Computed values

crystal; space group; case; functional; remark; result; measured
Sr₂Pt₂Cd(001) surface; #71; -; r2SCAN+rVV10; -; E_vac − EF 2.39 eV; -
alpha-PbO2-type SnO₂; -; -; r²SCAN; -; "lattice contribution to the thermal conductivity along a at 300 K (Boltzmann transport, r2SCAN functional) 26.93 W/m·K; lattice thermal conductivity along the b axis at 300 K (BTE, r2SCAN) 24.56 W/m·K; lattice thermal conductivity along the c axis at 300 K (BTE, r2SCAN) 31.05 W/m·K; r2SCAN BTE mean free path Λ50 at 50% thermal conductivity accumulation at 300 K 93.8 nm; lattice contribution to the thermal conductivity at 300 K (directional average, single isotope per element, r2SCAN + BTE) 28.58 W/m·K; 4-phonon to total scattering rate ratio for heat-carrying modes (phonon BTE, r2SCAN, 300 K) 2.4 %"; "SnO2 (P42/mnm): thermal conductivity = 98 W/(m K) (along c, 300 K); SnO2 (rutile, P42/mnm): thermal conductivity = 55 W/(m K) (in the basal plane)"
Rb₂Mg₅Ga₃; #139; -; r²SCAN; -; "shear modulus 10 GPa; modulus of elasticity in tension 25 GPa"; -
MgTa₂O₆; #136; -; r2SCANh; without LO-TO splitting; highest optical phonon frequency at Γ 906 cm^-1; -
AgCuCdSiTe₄; #82; temperature: 300; Boltzmann equation in r2SCAN; -; "isotropic average of the lattice thermal conductivity tensor at 300 K (Boltzmann transport, r2SCAN meta-GGA) 2.11 W/m·K; worst-direction phonon thermal conductivity kph at 300 K (Boltzmann transport, r2SCAN) 2.09 W/m·K; ratio of maximum to minimum directional lattice thermal conductivity at 300 K from the Boltzmann transport equation with the r2SCAN functional 1.01; r2SCAN Boltzmann-equation mean phonon linewidth relative to frequency at 300 K 2.89 %; off-diagonal fraction κOD/κL at 300 K (BTE, r2SCAN) 4.06 %"; -
AgBiO₃; #148; -; r²SCAN; -; "shear modulus 11 GPa; modulus of elasticity in tension 32 GPa"; -
CaTi₂SnO₆; #38; -; DD-r2SCANH with spin-orbit coupling; -; offset of the lowest direct gap above the band gap computed with DD-r²SCANH 0.00 eV; -
ordered ZnTe₀.₂Se₀.₈; #119; -; HSE06; -; calculated minimum direct energy gap 2.13 eV; -
chalcopyrite CdSnP2; I-42d; temperature: 900, bands: hse06, doping: 19; Boltzmann transport at a constant relaxation time (r2SCAN's bands fitted to HSE06's, with spin-orbit coupling); -; "p-type Seebeck coefficient S (10¹⁹ cm⁻³, 900 K, CRTA) 472 μV K⁻¹; hole conductivity effective mass at 900 K and a carrier concentration of 10¹⁹ cm⁻³ 0.55 m_e; Fermi surface complexity factor at a hole concentration of 10¹⁹ cm⁻³ and 900 K 3.7; power factor S²σ at optimal hole doping at 900 K for a relaxation time of 10 fs 67.4 μW/(cm K²); best-axis power factor S²σ at optimal hole doping at 900 K for a relaxation time of 10 fs 67.7 μW/(cm K²); p-type power factor anisotropy at 900 K (best-axis peak over worst-axis value at the same doping) 1.0"; -
ordered Mg₀.₅Hg₀.₅Te; #160; -; TASK; -; calculated TASK lowest direct band gap minus fundamental band gap 0.00 eV; -
ZnAl₂O₄ spinel; -; -; QSGW; -; calculated energy gap 8.65 eV; -
ordered Mg₀.₂₅Cd₀.₇₅Te; #38; -; r2SCAN+rVV10; -; "mass density 5.28 g/cm^3; energy above the lowest-energy combination of other phases 2 meV atom⁻¹; cohesive energy (E_coh) 2.62 eV atom⁻¹"; -
RbTbO₂; #166; -; r2SCANh, of the electrons alone, at long wavelengths; -; "birefringence Δn 0.103; index of refraction 1.837"; -
CdSe; P6222; (20-23) surface; r2SCAN+rVV10; -; surface energy σ 0.52 J/m²; -
Cu₂InGaSe₄; #82; -; r²SCAN; -; "shear modulus 27 GPa; modulus of elasticity in tension 72 GPa"; -
Zn₂PbSiAs₄; #82; -; r²SCAN; -; compression modulus 64 GPa; -